Calculated properties

Within r2SCAN+D3(BJ), ordered GaSe0.5S0.5 in No. 160 (+0.5% uniaxial strain along [1-100]) is found to have a computed band gap of 1.59 eV.

Within hybrid DFT (HSE06), chalcopyrite AgAlSe2 in No. 122 (+1% uniaxial strain along [100]) is found to have a computed smallest direct gap of 2.314 eV. Experiment gives unstrained AgAlSe2 (I-42d) a band gap of 2.55 eV.

Within hybrid DFT (HSE06), Ru3 Ta1 Ti2 in No. 123 is found to have a lowest optical phonon at the zone centre (negative if imaginary) of 101.7 cm⁻¹.

Within DFT-PBEsol, C1 Nb1 Zr1 in No. 156 (remark: doubtful: the cell is unstable against strain in DFT) is found to have an elastic constant C11 of 364.8 GPa, an elastic constant C12 of 91.23 GPa, an elastic constant C13 of 82.39 GPa, an elastic constant C33 of 315.0 GPa and an elastic constant C44 of -10.53 GPa.

Within DD-r2SCANH, Be1 S2 Zn1 in No. 115 (+3% uniaxial strain along [001], other dimensions held) is found to have a computed smallest direct gap of 4.806 eV.

Within HISS+SOC, Ag1 As1 Cs2 in No. 63 (+4.5% biaxial strain in the (001) plane, other dimensions held) is found to have a computed band gap of 1.63 eV.

Mo2 S7 Se1 W2 in No. 156 was studied in r2SCAN+D3(BJ), where its hole mass (harmonic mean over directions) equals 0.940 m_e.

ordered CdS0.8Te0.2 in No. 82 was studied in BLYP+D3(BJ), where its hole mass (harmonic mean over directions) equals 0.265 m_e.

Na2 S4 Sc1 Y1 in No. 164 was studied in PET-OMat-S (machine-learned potential), where its elastic constant C44 equals 13.86 GPa, its Poisson's ratio (Hill average) equals 0.279, its longitudinal speed of sound in a polycrystal equals 5.271 km/s, its transverse speed of sound in a polycrystal equals 2.918 km/s and its elastic Debye temperature equals 345.5 K.

Ge5STe4 in C2/m was studied in DFT (r2SCAN), where its mean distance from the Ge site to its 6 nearest neighbours equals 2.934 Å.

wurtzite GaP was studied in PBEsol+D3(BJ), where its volume equals 19.9 Å³/atom. In experiments on GaP (F-43m), the volume is 20.24 Å³/atom (diffraction).

Within DFT (r2SCAN), Al1 Mn1 Ni1 in No. 129 is found to have a volume of 11.3 Å³/atom.

Within SevenNet-0 (machine-learned potential), Al1 B2 N3 in No. 119 (+2.25% biaxial strain in the (110) plane) is found to have a volume of 7.5 Å³/atom.

Within DFT-PBEsol, Ag2 Mg1 Sr3 in No. 123 is found to have a lowest optical phonon at the zone centre (negative if imaginary) of 48.93 cm⁻¹.

Within r2SCAN+rVV10, Ga2 Pd1 S4 in No. 12 (on the lattice of FeGa2S4) is found to have a lowest optical phonon at the zone centre (negative if imaginary) of 30.93 cm⁻¹.

Lu1 P2 Ti2 Zr1 in No. 107 was studied in HSE12s, where its density of states within about 0.2 eV of the Fermi level equals 0.505 states/eV per atom.

tetragonal BaO2 in No. 139 (-1.5% uniaxial strain along [110]) was studied in DFT-PBEsol, where its energy relative to the unstrained cell equals 1.796 meV/atom and its uniaxial stress, positive in tension equals -2.240 GPa.

Cd1 Hg1 S3 Zn1 in No. 44 was studied in hybrid DFT (HSE06), where its computed smallest direct gap equals 1.686 eV.

Within hybrid DFT (HSE06), Al1 Ga1 P1 Sb1 in No. 26 is found to have a longitudinal speed of sound in a polycrystal of 5.401 km/s, a transverse speed of sound in a polycrystal of 3.115 km/s and an elastic Debye temperature of 354.6 K.

Within PET-MAD-S 1.6+D3(BJ) (machine-learned potential), O2 Pt1 in No. 164 (on the lattice of NiO2) (remark: without LO-TO splitting) is found to have a highest zone-center phonon of 688 cm-1. As measured, unstrained O2 Pt1 (α, P-3m1) has a highest zone-centre phonon of 560 cm⁻¹ (Eg, highest of Raman-active modes only, Raman scattering).

Li1 Sb3 Ti2 in No. 115 was studied in hybrid DFT (HSE06) (remark: doubtful: it includes the strain energy of another functional's geometry), where its formation energy equals -0.44 eV/atom.

B2 CoGa in Pm-3m (+1% biaxial strain in the (111) plane) was studied in GW (G0W0 from PBEsol), where its computed band gap equals 0.00 eV.

Within DFT (r2SCAN), Ba1 Bi2 Na4 in No. 166 is found to have a volume of 33.2 Å³/atom.

Within DFT (LDA), LuOsH6 in R-3m is found to have a formation energy of -0.27 eV/atom.

In3AlO6 in P-6m2 (-0.8% uniaxial strain along [11-20]) was studied in G0W0+BSE, where its refractive index at 589 nm with excitons equals 1.984.

Bi2 S3 Sb1 Sc6 in No. 12 (+0.8% uniaxial strain along [010]) was studied in DFT (r2SCAN), where its longest distance from Sb to its first shell of neighbours equals 2.917 Å and its mean transverse strain equals -0.203 %.

Within hybrid DFT (HSE06), β-Co2As2O7 in No. 12 is found to have a computed band gap of 3.65 eV.

Within DFT (LDA), WTaMo4 in Cmmm is found to have a volume of 15.5 Å³/atom.

In1 Lu2 O6 Sn3 in No. 12 (-3% biaxial strain in the (010) plane) was studied in DFT-PBEsol, where its density of states within about 0.4 eV of the Fermi level equals 0.132 states/eV per atom and its mean in-plane stress, positive in tension equals -7.017 GPa.

Sc3Pt2Ga in P4/mmm was studied in DFT (r2SCAN), where its resistivity times mean free path, ρλ (along c) equals 24.59 10⁻¹⁶ Ω m².

In1 O3 Sc1 in No. 62 was studied in DFT-PBEsol, where its hole mass (harmonic mean over directions) equals 1.596 m_e, its shear modulus (Hill average) equals 51.05 GPa, its Young's modulus (Hill average) equals 138.2 GPa, its highest zone-centre vibration of the computed cell equals 648.0 cm⁻¹, its Poisson's ratio (Hill average) equals 0.354 and its longitudinal speed of sound in a polycrystal equals 6.238 km/s.

La2OS2 in Ibam was studied in MACE-MPA-0 (machine-learned potential) (remark: without LO-TO splitting), where its highest zone-center phonon equals 430 cm-1.